compound & symmetry & system & functional & volume per atom [Å^3/atom] & lab value \\
\hline
SrPrCuSe3 & Pnma & - & r²SCAN+rVV10 & 26 & - \\
La3RhSe2 & Immm & - & r²SCAN & 28 & - \\
Y3CBi & No. 63 & spin polarisation off & rev-vdW-DF2 & 24 & - \\
Cd3ZnSe4 & No. 215 & - & r²SCAN & 27 & - \\
ZnBeGe2N4 & No. 7 & - & r²SCAN+rVV10 & 10 & - \\
(CH3NH3)2HgI4 & Cmce & - & HSE06+D3 & 17 & - \\
vanadium dioxide(B) & No. 12 & - & r²SCAN+U & 11 & volume 11.42 Å³/atom (diffraction) \\
WNi9Ga2 & No. 123 & - & r²SCAN & 11 & - \\
Ca3Rh7B2 & No. 166 & - & r²SCAN & 16 & - \\
BaMnTeO6 & P312 & - & r²SCAN & 15 & - \\
Y3ScO & No. 221 & - & r²SCAN & 23 & - \\
monoclinic double perovskite Lu2NiMnO6 & - & - & r²SCAN+U & 11 & - \\